Calculated properties

When ordered Si$_{0.5}$Ge$_{0.5}$O$_2$ (#82) is calculated with vdW-DF-cx, the V/N is 14.2 Å³/atom.
When Ga$_3$PNSb (#156) is calculated with DFT (LDA), the V/N is 19.2 Å³/atom.
We ran DFT-PBEsol on Au$_3$Mg$_4$ (#139) (+1.2% equibiaxial strain in (110)) and found that its V/N is 18.5 Å³/atom.
We ran HSE06+D3 on C$_6$H$_{16}$CoN$_{10}$O$_8$ (#2) and found that its V/N is 8.5 Å³/atom. Experiment gives C6H16CoN10O8 (P-1) a volume of 8.76 Å³/atom (193 K, diffraction).
When COTe (#160) is calculated with r2SCAN+rVV10, the V/N is 26.3 Å³/atom.
When ordered ZnSi$_{0.25}$Ge$_{0.75}$O$_3$ (#8) (+1% equibiaxial strain in (010)) is calculated with PET-OMAD-S (machine-learned potential), the V/N is 13.4 Å³/atom.
When Sc$_4$Cu$_3$Pd (#65) is calculated with DFT-PBEsol, the V/N is 16.7 Å³/atom.
When Gd$_3$Se$_2$F$_4$ (#139) is calculated with SevenNet-0 (machine-learned potential), the V/N is 17.4 Å³/atom.
We ran MACE-MPA-0 (machine-learned potential) on Mg$_2$CdZn$_4$O$_7$ (#160) (under uniaxial strain of -3% in the [0001] direction) and found that its V/N is 12.8 Å³/atom.
When Nb2MoO8 (Cmm2) is calculated with DFT-r2SCAN, the V/N is 14.0 Å³/atom.
When hR24-WB3 (R-3m) is calculated with PET-OMat-S (machine-learned potential), the V/N is 9.2 Å³/atom.
We ran EAM (force field) on CoPt$_6$Fe$_5$ (#65) (pressure: 7.5 GPa) and found that its V/N is 12.4 Å³/atom.
We ran LAK on SrLa2HfO6 (R-3) and found that its V/N is 16.1 Å³/atom.
We ran PET-MAD-S 1.6+D3(BJ) (machine-learned potential) on C6H18SSi2 (C2/c) and found that its V/N is 9.7 Å³/atom. Measurements on it find a volume of 10.43 Å³/atom (100 K, diffraction).
When Cs6TeSO8F2 (F-43m) (-3% biaxial strain in the (111) plane) is calculated with DFT-r2SCAN, the V/N is 24.0 Å³/atom.
We ran DFT-PBEsol on Sc$_4$BiS$_3$ (#139) (under uniaxial strain of +2% in the [110] direction) and found that its V/N is 19.7 Å³/atom.